Volume: theory against experiment

Lu7Ni2Te2 (Imm2)
- calculated, r²SCAN+rVV10: 23.97 Å³/atom
- calculated, DFT-PBEsol: 23.49 Å³/atom
- calculated, DFT-PBE: 24.73 Å³/atom
- experiment: 24.54 Å³/atom (diffraction)

CdH10C8O12 (P-1)
- calculated, r²SCAN+rVV10: 9.44 Å³/atom
- experiment: 9.99 Å³/atom (291 K, diffraction)

KNaMg2Si4O10F2 (C2/m)
- calculated, hybrid DFT (HSE06): 12.29 Å³/atom
- calculated, DFT (r2SCAN): 12.06 Å³/atom
- calculated, DFT-PBEsol: 12.22 Å³/atom
- experiment: 12.02 Å³/atom (diffraction)

ErBi2O4Br (P4/mmm)
- calculated, DFT (r2SCAN): 17.19 Å³/atom
- calculated, r²SCAN+rVV10: 16.93 Å³/atom
- calculated, DFT-PBE: 17.74 Å³/atom
- experiment: 17.02 Å³/atom (diffraction)

KH3P2O6 (P21/c)
- calculated, DFT (r2SCAN): 12.7 Å³/atom
- experiment: 12.59 Å³/atom (100 K, diffraction)

Cs3Hf2P5S18 (Cc)
- calculated, r²SCAN+rVV10: 27.9 Å³/atom
- experiment: 27.99 Å³/atom (180 K, diffraction)

Mo9Se11 (P63/m)
- calculated, DFT (r2SCAN): 24.12 Å³/atom
- experiment: 23.29 Å³/atom (293 K, diffraction)

Na2Si2O5 (I41/a)
- calculated, DFT-PBEsol: 14.79 Å³/atom
- calculated, MACE-MPA-0 (machine-learned potential): 15.1 Å³/atom
- experiment: 14.04 Å³/atom (diffraction)

Ba5Re3O15(NO3) (P63cm)
- calculated, DFT (r2SCAN): 15.71 Å³/atom
- experiment: 15.12 Å³/atom (diffraction)

Sr2P4O12·6H2O (P-1)
- calculated, the RPA on the volume (on r²SCAN's orbitals): 10.51 Å³/atom
- calculated, DFT (r2SCAN): 10.46 Å³/atom
- calculated, r²SCAN+rVV10: 10.22 Å³/atom
- experiment: 10.60 Å³/atom (diffraction)

NaPO3 (Pnma)
- calculated, DFT (r2SCAN): 13.32 Å³/atom
- experiment: 13.46 Å³/atom (diffraction)

Ba2Ni(PO4)2 (P21/c)
- calculated, r²SCAN+U: 14.56 Å³/atom
- experiment: 14.42 Å³/atom (diffraction)

C5H6N2O2S (P-1)
- calculated, r²SCAN+rVV10: 9.63 Å³/atom
- experiment: 10.03 Å³/atom (100 K, diffraction)
- experiment: 10.35 Å³/atom (123 K, diffraction)

As2S2O9 (P21/c)
- calculated, DFT (r2SCAN): 14.76 Å³/atom
- calculated, r²SCAN+D3(BJ)+SOC: 13.81 Å³/atom
- calculated, r²SCAN+D3(BJ): 13.79 Å³/atom
- experiment: 14.13 Å³/atom (diffraction)

C4H3BrO4 (P-1)
- calculated, r²SCAN+rVV10: 11.42 Å³/atom
- experiment: 12.33 Å³/atom (299 K, diffraction)

Rb2SbCl3F2 (P-1)
- calculated, r²SCAN+rVV10: 25.41 Å³/atom
- experiment: 26.12 Å³/atom (diffraction)